{"compound": "BaPt4Ge12", "space_group": "Im-3", "system": "no spin", "method": "r²SCAN", "compression modulus [GPa]": 109}
{"compound": "Al2PSb", "space_group": "I-42d, #122", "system": "Zn replacing Al", "method": "the study of a defect (r2SCAN+rVV10, against HSE06's band edges)", "defect formation energy for a midgap Fermi level, minimized over the allowed atomic chemical potentials [eV]": 0.35}
{"compound": "Ho2Ni2Al", "space_group": "Immm", "method": "r²SCAN", "heat of formation [eV/atom]": -0.57}
{"compound": "Ba3F5LiTe", "space_group": "P4/nmm, #129", "method": "r²SCAN", "G-modulus [GPa]": 25, "Young's modulus E [GPa]": 64}
{"compound": "AlCl8Nb", "space_group": "C2/m, #12", "method": "r2SCAN+rVV10", "total magnetic moment per atom [μB per atom]": 0.00}
{"compound": "Mn3P", "space_group": "I-4, #82", "method": "r²SCAN", "atomic volume [A^3/atom]": 13.1, "experiment": "volume = 12.13 Å³/atom (diffraction)"}
{"compound": "C9GdHf16N36Ta", "space_group": "P3m1, #156", "method": "r²SCAN", "remark": "the magnetic order is undecided", "total magnetic moment per atom [μB per atom]": 0.11}
{"compound": "C15 HfCo2", "space_group": "Fd-3m", "method": "r²SCAN", "atomic volume [A^3/atom]": 13.6, "experiment": "volume = 13.68 Å³/atom (diffraction)"}
{"compound": "BCuIr", "space_group": "Fdd2, #43", "system": "slab: large", "method": "r²SCAN", "remark": "+0.72 eV on another face", "adsorption energy of H2O relative to that of NH3 at the r²SCAN level [eV]": 0.38}
{"compound": "GaNbSn3Te4Zr3", "space_group": "C2, #5", "method": "r²SCAN", "heat of formation [eV/atom]": -0.65}
{"compound": "Hf5As4", "space_group": "I4/m", "method": "r²SCAN", "G-modulus [GPa]": 37, "Young's modulus E [GPa]": 98}
{"compound": "Au2HfTiW4", "space_group": "Pmma, #51", "method": "r²SCAN", "atomic volume [A^3/atom]": 16.8}